DFT results

| compound | symmetry | system | theory | result | expt. |
|---|---|---|---|---|---|
| MgSn2O3 | P4/nmm | - | rev-vdW-DF2 | calculated energy band gap 1.21 eV | - |
| zinc-blende LiBr | - | - | DFT-PBEsol | V/N 24.9 Å3/atom | LiBr (Fm-3m): volume = 20.81 Å³/atom (diffraction) |
| orthorhombic Ba4Y2Mn7O15 (barium yttrium manganese oxide) | Cmmm | - | PBE+U | total magnetic moment per atom 1.15 Bohr magnetons per atom | - |
| monoclinic Pd-Au-Ag-Sn compound Pd4AuAgSn4 | Pm | - | SevenNet-l3i5 (machine-learned potential) | ΔH_f -0.38 eV per atom | - |
| monoclinic Cd4S3Se | C2/m | under biaxial strain of -1.5% in the (001) plane, other dimensions fixed | DFT-r2SCAN | avg. in-plane stress (+ = tension) -3.003 GPa | - |
| tetragonal CaCu2Ge2 (calcium copper germanide) | I4/mmm | - | WC | D(E) averaged from about 0.2 eV below to about 0.2 eV above E_F 0.307 states/eV per atom | - |
| rhombohedral Ta2CrC2 (tantalum chromium carbide) | R-3m | antiferromagnetic order between adjacent (11-20) planes | DFT-PBEsol | total magnetic moment per atom 0.00 Bohr magnetons per atom | - |
| K2NF | P-6m2 | at 5 GPa | DFT-PBEsol | D(E) averaged from about 0.2 eV below to about 0.2 eV above E_F 0.647 states/eV per atom | - |